C40 TaSi2(0001) surface, 4.4 Å thick film | DFT-PBEsol | near-Fermi-level density of states (DOS, window half-width ≈ 0.2 eV): 0.611 states/eV per atom
Ga3Al3P2As4 (space group P3m1), Ti substituting for Ga (site 3 of 3), 1 in 9 | DFT-PBEsol | largest single-site spin moment (m_max): 0.691 μ_B
monoclinic GePtS2Se2 (space group P2/m, no. 10), two-dimensional structure, 2L | HSEsol | calculated band gap Eg: 1.52 eV
orthorhombic NbTaN2(100) surface (space group Imm2, no. 44), 8.9 Å thick film | DFT (r2SCAN) (remark: doubtful: it includes the strain energy of another functional's geometry) | γ_surf: 3.29 J m⁻²
trigonal V3WS4Te4 (space group P3m1, no. 156) | DFT (LDA) | near-Fermi-level density of states (DOS, window half-width ≈ 0.4 eV): 0.571 states/eV per atom | spin polarization around the Fermi energy: -24.13 % | largest single-site spin moment (m_max): 0.870 μ_B
rock-salt TiN (space group Fm-3m), (001) surface, 19.1 Å film | rev-vdW-DF2 (remark: doubtful: it includes the strain energy of another functional's geometry) | γ_surf: 1.68 J m⁻²
La4N3F3 (space group P2/m) | DFT-PBEsol | E_form: -2.53 eV per atom
orthorhombic AlRbO2 (space group Pna21, no. 33) | DFT-PBE | volume: 16.1 Å^3/atom; vs measured: AlRbO2 (Fd-3m): volume 15.47 Å³/atom (diffraction)
monoclinic WAs2(100) surface (space group C2/m, no. 12), 4.0 Å thick film | DFT (r2SCAN) (remark: doubtful: it includes the strain energy of another functional's geometry) | γ_surf: 1.25 J m⁻²
Hf2Ta3C5 (space group Immm), neutral Ta vacancy (site 2 of 2), 30-atom cell | DFT-PBE | near-Fermi-level density of states (DOS, window half-width ≈ 0.4 eV): 0.209 states/eV per atom
tetragonal Ga3As2P(100) surface (space group I-4m2, no. 119), 4.0 Å thick film | DFT-PBEsol | E_vac − E_VBM: 5.29 eV
tetragonal SnCuO2(100) surface (space group I4mm, no. 107), 7.7 Å thick film | SevenNet-0 (machine-learned potential) | γ_surf: 0.50 J m⁻²